{"compound": "CsYHf2O6", "space_group": "P-31m, trigonal", "method": "r2SCAN0", "computed band-gap energy [eV]": 6.94}
{"compound": "BaFe2O4 (barium monoferrite)", "space_group": "P63, hexagonal", "method": "r2SCAN+U", "computed band-gap energy [eV]": 3.50}
{"compound": "pyrochlore Y2Pt2O7", "method": "HSE06", "computed band-gap energy [eV]": 3.19}
{"compound": "NaCu2VS4", "space_group": "P-42m, tetragonal", "method": "HSE06", "computed band-gap energy [eV]": 1.96}
{"compound": "ordered Cs1.5Rb0.5PbGe", "space_group": "C2, monoclinic", "method": "G0W0 with spin-orbit coupling", "computed band-gap energy [eV]": 1.48}
{"compound": "Cu3Ge5P6", "space_group": "I-43m, cubic", "method": "HSE06", "computed band-gap energy [eV]": 1.12}
{"compound": "TlPO3 (thallium metaphosphate)", "space_group": "Pnma, orthorhombic", "method": "r2SCAN+rVV10", "computed band-gap energy [eV]": 4.44}
{"compound": "CuGaTeSe", "space_group": "Pmm2, orthorhombic", "method": "HSE06", "computed band-gap energy [eV]": 0.36, "expt.": "CuGaTeSe (I-42d): band gap 1.4 eV (film, optical transmittance and reflectance)"}
{"compound": "LiInTi2O6", "space_group": "Pmc21, orthorhombic", "method": "HSE06", "computed band-gap energy [eV]": 4.78}
{"compound": "Cs3BiTe3", "space_group": "P213, cubic", "method": "HSE06", "computed band-gap energy [eV]": 2.22}
{"compound": "PdGaO2", "space_group": "R-3m, rhombohedral", "method": "r2SCAN", "computed band-gap energy [eV]": 0.00}
{"compound": "Tl2O (thallous oxide)", "space_group": "P-3m1, trigonal", "method": "HSE06 with spin-orbit coupling", "computed band-gap energy [eV]": 0.91}
{"compound": "MgIn2SnO6", "space_group": "Ibca", "method": "an optimally tuned hybrid with spin-orbit coupling", "computed band-gap energy [eV]": 3.84}
{"compound": "ScHf4GaSb2", "space_group": "I4/mcm", "method": "r2SCAN+rVV10", "computed band-gap energy [eV]": 0.00}
{"compound": "CsSi8H", "space_group": "P21/m, monoclinic", "method": "HSE06", "computed band-gap energy [eV]": 1.18}
{"compound": "NF3 (nitrogen(III) fluoride)", "space_group": "I-43m, cubic", "method": "HSE06", "computed band-gap energy [eV]": 8.65}
{"compound": "AlRhSe3", "space_group": "R3m, rhombohedral", "system": "start: r²SCAN", "method": "GW (G0W0 from r2SCAN)", "computed band-gap energy [eV]": 1.47}
{"compound": "Na4SrBi2", "space_group": "R-3m", "method": "G0W0 with spin-orbit coupling", "computed band-gap energy [eV]": 0.60}
{"compound": "Li2TaNbIr2Ga2", "space_group": "R3m", "method": "HSE06", "computed band-gap energy [eV]": 1.21}
{"compound": "MoBO3", "space_group": "R-3c, rhombohedral", "method": "HSE06", "computed band-gap energy [eV]": 3.11}
{"compound": "Cs3AsTe3", "space_group": "P213", "method": "HSE06", "computed band-gap energy [eV]": 2.23}
{"compound": "CaScAsF2", "space_group": "P3m1, trigonal", "method": "HSEsol", "computed band-gap energy [eV]": 2.12}
{"compound": "wurtzite ZnS", "space_group": "P63mc", "method": "HSE06", "computed band-gap energy [eV]": 3.44, "expt.": "band gap 3.91 eV (2H, 2 K, gap at Gamma)"}
{"compound": "ZnBe3Te4", "space_group": "P-43m", "method": "DD-r2SCANH with spin-orbit coupling", "computed band-gap energy [eV]": 2.70}
{"compound": "LaIr2BeSi", "space_group": "I4mm, tetragonal", "method": "r2SCAN", "computed band-gap energy [eV]": 0.00}
{"compound": "Ba2GaNbO6", "space_group": "Fm-3m, cubic", "method": "HSE06", "computed band-gap energy [eV]": 4.81}
{"compound": "beta-MnS", "space_group": "F-43m", "method": "HSE06", "computed band-gap energy [eV]": 3.36}
{"compound": "ZrI2 (zirconium diiodide)", "space_group": "P63/mmc, hexagonal", "method": "HSE06", "computed band-gap energy [eV]": 0.83, "expt.": "ZrI2 (α (β-MoTe2 type), P21/m): band gap 0.1 eV (approximate, electrical)"}
{"compound": "SnGeO3", "space_group": "R-3, rhombohedral", "method": "HSE06", "computed band-gap energy [eV]": 2.81}
{"compound": "AgSe", "space_group": "Pbca, orthorhombic", "method": "HSE06", "computed band-gap energy [eV]": 1.20}
{"compound": "Na6LiSc14As7S14", "space_group": "P-3", "method": "HSE06", "computed band-gap energy [eV]": 0.76}
{"compound": "PbSn3Se4", "space_group": "R3m, rhombohedral", "method": "HSE06", "remark": "without spin-orbit coupling", "computed band-gap energy [eV]": 0.19}